First-principles data

trigonal CoNi₂Ga₆(101̄0) surface (space group P3̄m1), 13.8 Å thin film; LDA; DOS within ~0.2 eV of E_F 0.561 states/eV per atom
NbRh4Al5 (space group P4/mmm), (110) surface, 8.3 Å film; HSE06 (remark: doubtful: it includes the strain energy of another functional's geometry); surface formation energy 2.1 J m⁻²
rhombohedral FeGa (space group R3̄m), chromium at the iron position (site 2 of 3), site fraction 1/13; r²SCAN; DOS within ~0.4 eV of E_F 0.529 states/eV per atom; spin polarisation of the electronic states near the Fermi level -29.42 %; total magnetic moment per cell 28.56 Bohr magnetons; maximum local spin moment 2.639 Bohr magnetons
V₂WSi₂, thin (100)-oriented layer, film thickness ~10 Å, plane indexed on the ordered lattice, Mo replacing the outermost V atoms; rev-vdW-DF2; workfunction 4.9 eV
monoclinic ordered Ga₂Se₁.₅Te₁.₅(0 1 0) surface (space group Cm), 8.1 Å thin film; r²SCAN; valence band maximum below the vacuum level 5.7 eV
monoclinic InGaNAs (space group Cm), neutral oxygen interstitial, 32-atom host supercell; WC; DOS within ~0.4 eV of E_F 0.125 states/eV per atom
tetragonal Mg₂Rh (space group I4/mmm); r²SCAN; formation enthalpy -0.4 eV atom⁻¹
trigonal cobalt(II) selenide (CoSe) (space group P3̄m1); r2SCAN+rVV10+SOC; DOS within ~0.4 eV of E_F 0.934 states/eV per atom
monoclinic ordered Ga₀.₆₂₅Al₀.₃₇₅P₀.₂₅As₀.₇₅ (space group Pm), neutral gallium antisite on the phosphorus site (next to 2 Al and 2 Ga), 32-atom cell, μ_i = μ_i(pure element); r2SCAN+D3(BJ) (remark: doubtful: it includes the strain energy of another functional's geometry); defect formation energy 2.9 eV
monoclinic YSc₂Al₂N₅ (space group C2/m); LDA (remark: doubtful: it includes the strain energy of another functional's geometry); formation enthalpy -2.1 eV atom⁻¹
tetragonal SrIn₆Ga₂ (space group P4/mmm), thallium at the gallium position, site fraction 1/8; MACE-MPA-0 (machine-learned potential); substitution energy E_sub 0.4 eV
D019 MoCo₃; HISS; calculated band-gap energy 0.0 eV
tetragonal Ti₅Ru₃(1 1 0) surface (space group P4/mmm), 4.3 Å thin film; r²SCAN; ⟨d_NN⟩ 2.444 angstrom; slab thickness between the outermost nuclei 2.123 angstrom; closest atom–atom distance 2.414 angstrom
Ba3Pd2Ga2 (space group Immm), (100) surface, 8.7 Å film; r2SCAN+SOC; workfunction 2.6 eV
orthorhombic Hf₃TiIn (space group Cmcm); vdW-DF3-opt2; DOS within ~0.2 eV of E_F 0.961 states/eV per atom
tetragonal cadmium gallate (CdGa₂O₄) (space group P4̄2m), neutral hydrogen interstitial, 28-atom cell, μ_i = μ_i(pure element); PBEsol (remark: doubtful); defect formation energy -0.1 eV
cubic Cs₂MnBr₆ (space group Fm3̄m); EV93; conduction-band effective mass 0.89 mₑ
orthorhombic Ir₃Zn(1 0 0) surface (space group Imm2), 4.1 Å thin film; r²SCAN; workfunction 4.7 eV
orthorhombic Cu₂AsSe₂S(0 1 0) surface (space group Cmc2₁), 7.3 Å thin film; r²SCAN; DOS within ~0.2 eV of E_F 0.565 states/eV per atom
tetragonal CaLa₂Zn(1 1 0) surface (space group P4mm), 5.2 Å thin film; rev-vdW-DF2; workfunction 2.9 eV
t-hafnium oxide, iron at the hafnium position, 25% Fe substitution; Hartree-Fock; total magnetic moment per cell 4 Bohr magnetons; maximum local spin moment 4.233 Bohr magnetons
rhombohedral HfPt₂S₆ (space group R3̄), two-dimensional structure, 1-layer slab; LDA (remark: doubtful: it includes the strain energy of another functional's geometry); formation enthalpy -0.8 eV atom⁻¹
BSeS (space group P-1), Sb substituting for Se, 1 in 12; HSE06+D3(BJ); substitution energy E_sub 1.4 eV
RhNiAl2, (110) film, about 12 Å thick, with Ga for the outermost Al; HSE06; workfunction 4.9 eV
orthorhombic aluminum arsenate (AlAsO₄) (space group Cmmm), (1 0 0) slab, 15.0 Å thin film; PBEsol; workfunction 7.7 eV
anticotunnite lithium oxide, iron at the lithium position (3-fold site), site fraction 1/16; mBJ; calculated max. energy gap near E_F 2.790 eV; calculated gap between the highest occupied and lowest unoccupied levels 2.383 eV; vs expt.: undoped Li2O (Fm-3m): band gap = 8.0 eV
tetragonal RhPt₄Al₅(1 0 1) surface (space group P4/m), 8.5 Å thin film; LDA; DOS within ~0.2 eV of E_F 0.376 states/eV per atom
tetragonal Ca₅Bi₂O₂ (space group P4/mmm); LDA; C33 118.1 GPa; C44 38.41 GPa; highest Γ-point phonon frequency of the simulation cell 446.7 cm-1; Hill-averaged Poisson ratio 0.248; polycrystalline longitudinal elastic wave velocity v_l 4.685 km s⁻¹; transverse acoustic velocity v_T in polycrystalline form 2.712 km s⁻¹
cubic cobalt phosphoselenide (CoPSe) (space group P2₁3), (0 0 1) slab, 11.0 Å thin film; r²SCAN; calculated band-gap energy 0.3 eV
cubic aluminum niobate (AlNbO₄) (space group F4̄3m), phosphorus at the oxygen position, site fraction 1/16; HSE06 (remark: doubtful); calculated max. energy gap near E_F 2.335 eV
orthorhombic Pt₆Ir₄AlCo (space group Amm2); r²SCAN (remark: not the ground state); DOS within ~0.4 eV of E_F 0.980 states/eV per atom; spin polarisation of the electronic states near the Fermi level -5.57 %; maximum local spin moment 2.176 Bohr magnetons
tetragonal Y₄Ge₂N (space group I4/mmm), tin at the germanium position, site fraction 1/10; r²SCAN; substitution energy E_sub 0.1 eV